First-principles data

Calculations on CaPd4P2 (#136) with PBEsol yield a stiffness matrix element C33 of 196.0 GPa, a stiffness matrix element C44 of 64.26 GPa, a ν (Hill average) of 0.369, an aggregate compressional wave velocity VP of 5.147 km/s, a polycrystalline shear wave velocity of 2.343 km/s and a ΘD (elastic) of 314.2 K. Calculations on Pb substituting for Sb (site 2 of 3) in Ba2YPd3Sb4 (C222) (1 in 12) with r²SCAN+SOC (remark: doubtful: it includes the strain energy of another functional's geometry) yield a ΔE_sub of 0.51 eV. Calculations on a (0 0 1)-oriented surface of CrPd4 (#87) (7.7 Å thin film) with r²SCAN+rVV10 (remark: not the ground state) yield an E_vac − EF of 4.85 eV. Calculations on Zn substituting for Ga (site 4 of 5) in InGa5PAs5 (Pm) (1 in 10) with LDA (remark: doubtful: it includes the strain energy of another functional's geometry) yield a ΔE_sub of 0.69 eV. Calculations on ordered Hf0.5Zr0.5Se3 (#2) with rev-vdW-DF2 (remark: doubtful: it includes the strain energy of another functional's geometry) yield a ΔHf of -1.05 eV per atom. With LDA, we obtain for ZrTiAg (#8) a density of electronic states g(E) within roughly 0.4 eV on either side of the Fermi level of 0.923 states/eV per atom. With PBEsol, we obtain for the (11-20) surface of CaHgBr2 (R-3m) (10.4 Å film) a computed electronic band gap of 2.55 eV. With r²SCAN+SOC, we obtain for a neutral Ca vacancy (site 2 of 2) in Ca2Au2PSb (P3m1) (24-atom cell, from the pure elements) (remark: doubtful: it includes the strain energy of another functional's geometry) a defect formation energy of 3.20 eV. Calculations on rutile SnO2 with PET-MAD-S 1.6+D3(BJ) (machine-learned potential) yield a cell volume per atom of 12.0 Å3/atom. In experiments on it, the volume is 11.92 Å³/atom (diffraction). With PBEsol, we obtain for Cs4Mg2Pb2As3P (Fmm2) a ΔHf of -0.40 eV per atom. With r2SCAN, we obtain for a (001) film of Au4Ag3In2 (about 8 Å thick (on the ordered crystal's own axes)) (remark: doubtful) a density of electronic states g(E) within roughly 0.2 eV on either side of the Fermi level of 0.366 states/eV per atom. Calculations on Zr4Zn6AlSn5 (#69) with r2SCAN yield a cell volume per atom of 19.1 Å3/atom. With HSE06, we obtain for an Au_Rh center in A15 Cr3Rh (substituted fraction x = 1/8) a density of electronic states g(E) within roughly 0.4 eV on either side of the Fermi level of 0.822 states/eV per atom. Calculations on a neutral Ca vacancy in Ca2Ir3AuGe4 (P-4m2) (40-atom cell, from the pure elements) with LDA (remark: doubtful: it includes the strain energy of another functional's geometry) yield a defect formation energy of 4.29 eV. Calculations on La8Ga2Si (#2) with HSE03 yield a density of electronic states g(E) within roughly 0.4 eV on either side of the Fermi level of 0.881 states/eV per atom. Calculations on Ba2Au3InGa4 (#115) with r2SCAN yield a cell parameter a of 4.625 angstrom and a lattice constant c of 10.92 angstrom. With r²SCAN+rVV10, we obtain for Cu2CrS4 (#121) a ΔHf of -0.50 eV per atom. With r2SCAN, we obtain for the (110) surface of HfTi2C2N (I4mm) (8.8 Å film) an avg. NN distance rNN of 2.106 angstrom, a geometric slab thickness excluding atomic radii of 6.826 angstrom and a minimum atomic pair distance r_min of 1.998 angstrom. With BEEF-vdW, we obtain for YbFe4Ge2 (#136) (remark: doubtful: it includes the strain energy of another functional's geometry) a ΔHf of -0.15 eV per atom. Calculations on an isolated sheet of Ni5GaSe2 (#139) (N = 2 layers) with r²SCAN+rVV10 yield a cleavage energy Ecl of 0.47 J/m2. With r²SCAN+rVV10, we obtain for a (1 0 0)-oriented surface of ordered PtGe0.5Si0.5 (#51) (4.9 Å thin film) (remark: doubtful: it includes the strain energy of another functional's geometry) a surface energy per unit area of 0.90 J/m2. With PET-MAD-S 1.6 (machine-learned potential), we obtain for HgPo (#152) a bulk modulus B of 16 GPa. Calculations on a V_Ge[0] center (4-fold site) in La2Rh4AlGe3 (#115) (supercell of 30 atoms) with PBEsol yield a density of electronic states g(E) within roughly 0.4 eV on either side of the Fermi level of 0.522 states/eV per atom. With HSE06, we obtain for Tl substituting for Cd in CdSnO3 (Pnma) (1 in 8) a computed widest gap in the density of states around EF of 1.983 eV and a computed electronic gap between occupied and empty levels of 0.000 eV. Measurements on undoped CdSnO3 (Pnma) find a band gap of 3.0 eV (powder).